Computed values

monoclinic Sn3PtSSe7 (space group Cm) by r2SCANh → calculated E_g^dir 1.306 eV
W3MoO12 (space group I4mm), at 12 GPa by GGA-PBEsol → atomic volume 13.1 Å3/atom
Tl3WO3F3 (space group R3) by BEEF-vdW (remark: doubtful) → direction-averaged hole mass m_h (harmonic mean) 1.471 m_e
Ni2Cu4Al (space group R3m), -0.8% biaxial strain in the (0001) plane by r²SCAN (remark: doubtful) → electron spin polarization in an energy window around E_F -37.18 %
tetragonal intermetallic MnPtCu2 (space group I4/mmm), collinear up-up-down state by r2SCAN-L → DOS near E_F (about ±0.4 eV) 0.432 states/eV per atom, electron spin polarization in an energy window around E_F -7.55 %, maximum atom-resolved spin moment 3.906 μ_B, E − E(FM start) 73.85 meV per Mn atom
trigonal vanadium iron aluminum oxide V4FeAl2O (space group P-3m1) by HSE → calculated VBM–CBM gap 0.00 eV
SrPdSn4 (space group Cmcm), on the lattice of CaPdSn4 by r²SCAN → DOS near E_F (about ±0.4 eV) 0.412 states/eV per atom
rhombohedral C2GeSi (space group R3m), biaxial ε_∥ = -3%, (0001) plane by rev-vdW-DF2 → DOS near E_F (about ±0.2 eV) 0.210 states/eV per atom, strain energy E_s 29.01 meV/atom, mean in-plane stress σ_∥ (positive = tensile) -13.30 GPa
orthorhombic intermetallic TiNb3Ga4 (space group Pmm2), biaxial ε_∥ = +1%, (001) plane by GGA-PBEsol → calculated VBM–CBM gap 0.00 eV
tetragonal intermetallic FeRh2In3 (space group P4/mmm) by GGA-PBEsol (remark: not the ground state) → atomic volume 16.0 Å3/atom
trigonal LaTaSbO6 (space group P312) by DFT-LDA → calculated VBM–CBM gap 0.00 eV
tetragonal molybdenum monoboride, uniaxial strain ε = -3% along [001] by GGA-PBEsol → atomic volume 10.0 Å3/atom [measured: unstrained MoB (I41/amd): volume = 10.23 Å³/atom (diffraction)]
tetragonal intermetallic NbPt2Al5 (space group I4/mmm) by HSE (remark: without LO-TO splitting) → ω_max(Γ) 358 1/cm
orthorhombic barium calcium mercury arsenide BaCaHgAs2 (space group Cmc21) by PET-MAD-S 1.6 (machine-learned potential) → atomic volume 28.4 Å3/atom
tetragonal cesium magnesium cadmium arsenide CsMg2Cd2As3 (space group P4mm) by r²SCAN → direction-averaged hole mass m_h (harmonic mean) 0.429 m_e, arithmetic mean of the Voigt and Reuss shear moduli 18.41 GPa, aggregate Young's modulus Y (VRH) 45.91 GPa, relative energy vs. the P-4m2 polymorph 5.82 meV/atom, Poisson's ratio (Voigt–Reuss–Hill average) 0.247
tetragonal lead hafnium niobium oxide Pb2HfNbO6 (space group I4/mmm) by HLE17 → DOS near E_F (about ±0.4 eV) 0.397 states/eV per atom